Q: What does rev-vdW-DF2 give for KEuPSe4 (space group P21/m)?
A: The computed band gap E<sub>g</sub> is 0.00 eV.
As measured, it has an optical gap of 1.88 eV (at an unstated temperature).

Q: What does r²SCAN give for B2 nitinol?
A: The crystal cohesive energy is 5.00 eV/atom.

Task: estimate the r2SCAN-L result for FeSi-type osmium monosilicide (space group P2<sub>1</sub>3).
Answer: average volume per atom 13.7 Å^3/atom
Measurements on it find a volume of 13.22 Å³/atom (diffraction).

Task: estimate the G0W0@HSE06 result for paratellurite (tellurium dioxide) (r2SCAN-optimized structure).
Answer: computed lowest direct bandgap 5.04 eV
In experiments on TeO2 (P41212), the smallest direct gap is 3.79 eV (alpha-TeO2 (paratellurite), powder, diffuse reflectance spectroscopy).

Q: What does GLLB-SC give for CdSb-type zinc monoantimonide (r2SCAN-optimized structure)?
A: The computed lowest direct bandgap is 0.44 eV.

Q: What does r2SCAN0 give for K2Ca(CO3)2 (space group R-3m)?
A: The computed lowest direct bandgap is 7.44 eV.

Q: What does vdW-DF-cx give for BaCu2GeS4 (space group P3121)?
A: The formation energy from the elements is -0.88 eV/atom.

Task: estimate the PBEsol result for delta-cesium lead iodide (space group Pnma).
Answer: lattice parameter a 10.410 Å, b 4.758 Å and c 17.652 Å
In the lab, it shows a = 10.45, b = 4.796, c = 17.76 Å (single crystal, 295 K, single-crystal X-ray diffraction, on the paper's own axes).